Computed values

B1 calcium monosulfide | PBEsol | volume per atom: 22.4 Å³/atom; vs lab value: volume = 23.03 Å³/atom (diffraction)
B4 zinc monoxide, at 12 GPa | r²SCAN | volume per atom: 11.1 Å³/atom; vs lab value: ZnO (P63mc) at ambient pressure: volume = 11.80 Å³/atom (diffraction)
tetragonal InBP2 [P-4m2, no. 115] | PBEsol | volume per atom: 17.5 Å³/atom
rocksalt lanthanum monophosphide, -0.75% uniaxial strain along [001] | PBE+D3 | volume per atom: 26.9 Å³/atom; vs lab value: unstrained LaP (Fm-3m): volume = 27.34 Å³/atom (diffraction)
rock-salt CsF [Fm-3m] | PET-OMAD-S (machine-learned potential) | volume per atom: 26.3 Å³/atom; vs lab value: volume = 27.11 Å³/atom (diffraction)
AlB2-type yttrium diboride, +1.5% biaxial strain in the (10-10) plane | r²SCAN | volume per atom: 12.5 Å³/atom; vs lab value: unstrained YB2 (P6/mmm): volume = 12.12 Å³/atom (diffraction)
NaAlSi [P4/nmm], +1% biaxial strain in the (001) plane | PBEsol | volume per atom: 20.8 Å³/atom; vs lab value: unstrained NaAlSi (P4/nmm): volume = 21.03 Å³/atom (diffraction)
tetragonal Ba2CaN2 [I4/mmm, no. 139] | PET-OMat-S (machine-learned potential) | volume per atom: 26.8 Å³/atom
AuCu3-type ScIn3 | PBEsol | volume per atom: 22.1 Å³/atom; vs lab value: volume = 22.18 Å³/atom (diffraction)
vacancy-ordered double perovskite rubidium hexachlorostannate(IV) [Fm-3m, no. 225], at 1.5 GPa | PBEsol | volume per atom: 26.1 Å³/atom; vs lab value: Rb2SnCl6 (Fm-3m) at ambient pressure: volume = 28.94 Å³/atom (diffraction)
YAg2Al [Fm-3m] | PBEsol | volume per atom: 19.1 Å³/atom
hexagonal MgMoN2 [P6_3/mmc, no. 194] | PET-MAD-S 1.6 (machine-learned potential) | volume per atom: 9.6 Å³/atom; vs lab value: volume = 9.68 Å³/atom (298 K, diffraction)
cubic CoTi2 [Fm-3m, no. 225] | PBE | volume per atom: 16.3 Å³/atom; vs lab value: CoTi2 (Fd-3m): volume = 12.70 Å³/atom (diffraction)
hcp elemental ruthenium, at 3 GPa | LDA | volume per atom: 12.9 Å³/atom; vs lab value: Ru (P63/mmc) at ambient pressure: volume = 13.55 Å³/atom (diffraction)
tetragonal Al2AsSb [P-4m2, no. 115], +2% biaxial strain in the (001) plane | PBEsol | volume per atom: 26.4 Å³/atom
zinc-blende CdTe [F-43m] | Stillinger-Weber (force field) | volume per atom: 34.0 Å³/atom; vs lab value: volume = 34.01 Å³/atom (diffraction)